crystal & symmetry & experimental value & method & remark & result \\
\hline
Ba3Ti2O7 & Fmm2 & - & HSE & - & calculated least direct gap 4.03 eV \\
TlAs3O8 & P-3 & - & r2SCANh & - & calculated least direct gap 4.61 eV; calculated band gap with spin-orbit coupling 3.62 eV; density 5.28 g/cm³; energy above competing phases 7 meV/atom \\
CsMnAlF6 & Imma & - & r2SCAN+U & - & calculated least direct gap 4.60 eV \\
Fr4SnBi2Te & Cm & - & HSE & - & calculated least direct gap 0.88 eV \\
Mg2ZnAs2 & P3m1 & - & HSE & - & calculated least direct gap 1.43 eV \\
Cu2ZnI4 & P-42m & Cu2ZnI4 (I-42m): band gap = 3.1 eV (film, optical absorption) & HSE & - & calculated least direct gap 2.78 eV \\
SiPN3 & Pna2_1 & - & HSE & - & calculated least direct gap 5.90 eV \\
KHgClF2 & Pm & - & HSE & - & calculated least direct gap 4.22 eV \\
MgBeSi2N4 & Pc & - & GGA-PBE & - & calculated least direct gap 4.96 eV \\
AsCl5 & Pmmn & - & r2SCAN+rVV10 & - & calculated least direct gap 1.58 eV \\
TcBr3 & Pmmn & - & r2SCAN+rVV10 & - & calculated least direct gap 0.48 eV \\
BiCdO2I & Amm2 & BiCdO2I (alloy, I4/mmm): band gap = 2.52 eV (nanostructure, optical absorption edge) & HSE & - & calculated least direct gap 2.81 eV \\
BaTeSe & Ima2 & - & HSE & - & calculated least direct gap 2.07 eV \\
Cs2Mg2Te3 & C2/m & - & HSEsol & - & calculated least direct gap 2.56 eV; calculated band gap with spin-orbit coupling 2.40 eV; density 4.17 g/cm³; energy above competing phases 36 meV/atom \\
Na3LaO2(O2) & P6_3/mmc & - & HSE & - & calculated least direct gap 4.38 eV \\
CaZnF4 & I41/a & - & HSE & - & calculated least direct gap 7.75 eV \\
ZrI2Cl & Pmm2 & - & HSE & - & calculated least direct gap 0.58 eV \\
LuAlO3 & C2/c & LuAlO3 (Pnma): density = 8.4 g/cm³ (298 K, Ce-activated) & HSE & - & calculated least direct gap 5.51 eV; density 6.76 g/cm³; energy above competing phases 96 meV/atom \\
NaZnP & P4/nmm & - & r²SCAN & - & calculated least direct gap 1.21 eV \\
LiBeAs & P63mc & - & HSE & - & calculated least direct gap 2.48 eV \\
Cs2PdBr4 & I4/mmm & - & HSE & - & calculated least direct gap 2.90 eV \\
RbHoS2 & R-3m & - & HSE & 4f levels left out & calculated least direct gap 3.89 eV \\
Rb2KAlF6 & Fm-3m & density = 3.554 g/cm³ (elpasolite, single crystal, 293 K, X-ray density, single-crystal X-ray diffraction) & HSE & - & calculated least direct gap 8.72 eV; density 3.50 g/cm³; energy above competing phases -17 meV/atom \\
MgTiIrAl & F-43m & - & HSE & - & calculated least direct gap 1.82 eV \\
CsKSiF6 & F-43m & - & GGA-PBE & - & calculated least direct gap 6.83 eV \\
Pb(VO)2(PO4)2 & P2_1/c & - & r2SCAN+U & - & calculated least direct gap 1.82 eV \\
Rb2WO4 & C2/m & - & HSE & - & calculated least direct gap 6.22 eV; density 4.72 g/cm³; energy above competing phases -154 meV/atom \\
Ba4O2TeSe & P4mm & - & HSE & - & calculated least direct gap 2.75 eV \\
PbMnSi2O6 & C2/c & - & r2SCAN+U & - & calculated least direct gap 3.50 eV \\
KPdCrF6 & Pmmm & - & r2SCAN+U & - & calculated least direct gap 1.51 eV \\
AsS2BrF6 & P1 & - & HSE & - & calculated least direct gap 2.40 eV \\
YBiS3 & Pnma & - & HSE06+D3 & - & calculated least direct gap 2.43 eV; density 5.95 g/cm³; energy above competing phases 5 meV/atom \\